At the GLLB-SC level, Mg3Be3Zn2S8 (C2/m) (at 8 GPa) shows a harmonic mean of the directional hole effective masses of 0.608 m_e.
At the PBE level, CoPd2NiGe4 (Pm) (-1.5% biaxial strain in the (001) plane) shows a density of electronic states g(E) within roughly 0.2 eV on either side of the Fermi level of 0.327 states/eV per atom, an E(ε) − E(0) of 4.497 meV per atom and a half-trace of the in-plane stress tensor (compression negative) of -3.176 GPa.
According to PBEsol, Al2PBi (R3m) has a mean atomic volume of 25.7 Å³ per atom.
According to PBEsol, cubic ZnSe has a ΔEf of -0.67 eV per atom. As measured, it has a formation enthalpy of -163.2 kJ/mol (zincblende, 300 K).
At the PBE+D3(BJ) level, W3MoS8 (P-6m2) (-1.2% uniaxial strain along [0001]) shows an εs of 12.3.
According to r2SCAN, Cd2SeTe (P3m1) (remark: doubtful: it includes the strain energy of another functional's geometry) has an energy difference ΔE with respect to the R3m phase of 1.52 meV per atom.
At the SevenNet-l3i5 (machine-learned potential) level, antifluorite Li2O (+3.6% biaxial strain in the (001) plane) (remark: without LO-TO splitting) shows a highest optical phonon frequency at Γ of 504 cm-1. Measurements on unstrained Li2O (antifluorite, Fm-3m) find a highest zone-centre phonon of 520 cm⁻¹ (powder, Raman spectroscopy).
According to PBE, wurtzite InN has a compression modulus of 124 GPa. As measured, it has a bulk modulus of 126 GPa (wurtzite).
According to PBEsol, Zr3TiO8 (I-42m) has an εs of 42.9.
According to PBE, Ti3Al (P6_3/mmc) (-2.25% biaxial strain in the (0001) plane) (remark: without LO-TO splitting) has a highest optical phonon frequency at Γ of 334 cm-1.
At the Stillinger-Weber (force field) level, Zn4S3Se (P3m1) shows a c44 of 26.73 GPa.
At the r2SCAN level, Al2AsSb (P-4m2) shows a c13 of 46.90 GPa, a c33 of 99.58 GPa, a c44 of 47.97 GPa, a Poisson's ratio (Voigt–Reuss–Hill average) of 0.254, an empirically predicted hardness HV of 5.717 GPa and an isotropic aggregate VP of 5.367 km s⁻¹.
At the PBEsol level, BiSbSTe2 (Cm) shows a ΔEf of -0.20 eV per atom.
According to SevenNet-0 (machine-learned potential), Si15C (Amm2) has a minimum optical phonon frequency ω_min at the Γ point (imaginary modes negative) of 123.7 cm-1.
According to bond-order (force field), CdZnTe2 (R3m) (-3.6% biaxial strain in the (0001) plane) (remark: without LO-TO splitting) has a highest optical phonon frequency at Γ of 240 cm-1.
According to PBEsol, Ga6AlP2As5 (R3m) (+1% uniaxial strain along [0001]) has a mean atomic volume of 22.1 Å³ per atom.